Crystal  Symmetry  Case  lab value  Functional  Computed electronic band gap [eV]
rock-salt CsCl  Fm-3m  -  CsCl (Pm-3m): band gap 8.3 eV  MS2  5.7
MnBiO₃  R3c  -  MnBiO3 (monoclinic distorted perovskite, C2/c): band gap 0.9 eV (powder, soft X-ray emission and absorption)  DFT-PBEsol  0.0
Bi₂Sb₂SeSTe₄  Cm  2D form, 2-layer  -  DFT (LDA)  0.4
orthorhombic tridymite (SiO₂)  C222₁  -  SiO2 (quartz, P3121): band gap 9.0 eV (approximate)  HSE06@PBE  7.3
(110) CaSrSbI surface  P4/mmm  film 13.2 angstroms in thickness  -  HSE06+D4  0.9
SnPbTe₂  -  film, in (110) orientation,, film thickness ~10 Å, {100}-oriented with respect to the parent cubic axes  -  HSE06@PBE  0.5
GaSe  -  2D form  -  HSE06+D3(BJ)  2.6
(001) AlPO₄ surface  P2₁  film 9.0 angstroms in thickness  bulk AlPO4 (phase not stated): optical gap 8.1 eV  hybrid DFT (HSE06)  5.5
rock-salt TiC  Fm-3m  (001) surface, 8.6 Å film  -  vdW-DF-C09  0.0
ordered InSe₀.₅S₀.₅  C2/m  -  -  PBE0@PBE  1.6
(112̄0) CdPbSSe surface  R3m  film 4.0 angstroms in thickness  -  HSE06@PBE  2.5
Ti  -  film, in (111) orientation,, approx. thickness 14 Å, Nb instead of the outermost Ti  -  DFT-PBE  0.0
KTiSe2  R3m  (11-20) surface, 3.7 Å film  -  DFT-PBEsol  0.3
(112̄0) Na₃Cl₂Br surface  P6̄m2  film 8.0 angstroms in thickness  -  DFT-PBE  4.2
ZrTe₂  P3̄m1  2D form, 2-layer  -  DFT (LDA)  0.0
1T-SnSe₂  P3̄m1  2D form, layer count 1  SnSe2 (P-3m1): band gap 1.03 eV (n-type)  PBE+D3  0.8
chalcopyrite InAgTe₂  -  -  band gap 0.95 eV (chalcopyrite, thermal gap at 0 K)  HSE06@PBE  0.9
MgHg3Zn4S8  R3m  -  -  HSE06@PBE  1.8
(010) SnHfS₄ surface  Pc  film 18.9 angstroms in thickness  -  DFT-PBEsol  0.5
cubic GaP  -  -  band gap 2.3 eV (zinc-blende, indirect)  GW (G0W0 from PBE)  2.1
Bi2OS2  P4/nmm  sheet, 2 layers  bulk Bi2OS2 (tetragonal layered, CeOBiS2 type, P4/nmm): band gap 0.99 eV (powder, diffuse reflectance)  HSEsol  0.9
CuPt-ordered InSb₀.₅As₀.₅  R3m  -  InSb0.5As0.5 (alloy, zinc blende, F-43m): band gap 0.11 eV (film, 5 K, magneto-infrared transmission)  DFT-PBEsol  0.0
(010) Nb₂Ta₂CN₃ surface  C2/m  film 6.0 angstroms in thickness  -  DFT-PBE  0.0
AuAgLi₄F₁₀  Amm2  -  -  HSEsol  1.9